First-principles data

Task: estimate the HISS result for C4O6 in P21/c (at 4 GPa).
Answer: calculated minimum direct band gap 5.942 eV

Q: What does GW (G₀W₀@r2SCAN) give for YCuOS in R-3m?
A: The calculated minimum direct band gap is 2.502 eV.

Q: What does HSE06 hybrid DFT give for palmierite-type Ba3V2O8?
A: The calculated minimum direct band gap is 5.649 eV.
Experimentally, Ba3V2O8 (R-3m) has a band gap of 3.8 eV (powder, diffuse reflectance).

Q: What does rev-vdW-DF2 give for GaAlB2As4 in No. 8?
A: The calculated minimum direct band gap is 0.742 eV.

Task: estimate the SOGGA result for CdMg2STe2 in No. 21.
Answer: calculated minimum direct band gap 0.589 eV

Q: What does r2SCAN+rVV10 give for GaAl3P2Sb2 in No. 160 (remark: doubtful: the gap is so narrow that the bands may be crossed or inverted)?
A: The calculated minimum direct band gap is 0.096 eV.

Q: What does HSE06 hybrid DFT give for InGaPAs in Pmm2 (-1.2% uniaxial strain along [001])?
A: The calculated minimum direct band gap is 1.169 eV.

Q: What does HSEsol give for Li3PSe4 in No. 31?
A: The calculated minimum direct band gap is 2.926 eV.

Q: What does HSE06+D3(BJ) give for ScSb2Se2S2Br in C2/m (+2% uniaxial strain along [010])?
A: The calculated minimum direct band gap is 1.768 eV, the E_strained − E_unstrained is 2.415 meV per atom and the uniaxial tensile stress (negative in compression) is 1.637 GPa.

Task: estimate the DFT (PBEsol) result for Ba4BiAsO8 in No. 65 (+1.5% strain applied along the [100] axis).
Answer: calculated minimum direct band gap 1.721 eV

Task: estimate the HSE06 hybrid DFT result for RbLiCl2 in No. 129 (ε = +2.4% along [001], all other strain components zero).
Answer: calculated minimum direct band gap 6.333 eV

Task: estimate the SCAN0 result for ferroelectric LiTaO3 in No. 161.
Answer: calculated minimum direct band gap 6.438 eV
Experimentally, it has a smallest direct gap of 4.9 eV (298 K).

Task: estimate the DD-r2SCANH result for TlTeS in No. 1 (+2.25% biaxial strain parallel to (001), zero out-of-plane strain).
Answer: calculated minimum direct band gap 1.790 eV

Task: estimate the HSE06 hybrid DFT result for AgZn2AlTe4 in I-42m (at 1.5 GPa).
Answer: calculated minimum direct band gap 2.108 eV

Q: What does DD-r2SCANH give for WN2 in No. 227 (under biaxial strain of +3.6% in the (001) plane)?
A: The calculated minimum direct band gap is 1.057 eV.

Task: estimate the r2SCAN0 result for Rb2K2BeAsP in No. 160.
Answer: calculated minimum direct band gap 2.417 eV

Task: estimate the HSE06 hybrid DFT result for Rb2ZrClI3Br2 in Cm (+1% uniaxial strain along [001]).
Answer: calculated minimum direct band gap 2.991 eV

Task: estimate the HSE06 hybrid DFT result for BeGeN2 in No. 122.
Answer: calculated minimum direct band gap 4.528 eV
As measured, BeGeN2 (Pmc21) has a band gap of 4.9 eV (powder, diffuse reflectance).

Task: estimate the HSE06 hybrid DFT result for coesite (SiO2).
Answer: calculated minimum direct band gap 7.835 eV
Experiment gives SiO2 (P42/mnm) an optical gap of 8.75 eV (single crystal, 290 K, optical absorption threshold).

Task: estimate the HSE06 hybrid DFT result for YNbO4 in P2/c (+2.4% uniaxial strain along [100]).
Answer: calculated minimum direct band gap 5.418 eV, E_strained − E_unstrained 5.425 meV per atom and uniaxial tensile stress (negative in compression) 6.018 GPa
Experiment gives unstrained YNbO4 (C2/c) a band gap of 4.1 eV (powder, absorption edge and luminescence excitation).

Task: estimate the DD-RSH-CAM result for HfMo2O8 in P-3m1 (-1.2% biaxial strain in the (0001) plane).
Answer: calculated minimum direct band gap 6.623 eV

Task: estimate the HSE06 hybrid DFT result for ZnS in No. 156 (under biaxial strain of +0.8% in the (0001) plane).
Answer: calculated minimum direct band gap 3.355 eV
Experimentally, unstrained ZnS (sphalerite, F-43m) has a band gap of 3.6 eV.

Task: estimate the DD-r2SCANH result for 3R beta-CuCNS in No. 160.
Answer: calculated minimum direct band gap 4.342 eV
Experimentally, CuCNS (rhombohedral beta-CuCNS, R3m) has a smallest direct gap of 3.84 eV (film, UV-vis absorption).

Q: What does HSE06 hybrid DFT give for In2GaAsSb2 in No. 115?
A: The calculated minimum direct band gap is 0.186 eV.